First-principles data

| formula | symmetry | functional | volume [Å³/atom] | measured |
|---|---|---|---|---|
| K2Ge2Se5 | P21/c, No. 14 | vdW-DF-C09 | 30.9 | volume 31.09 Å³/atom (100 K, diffraction) |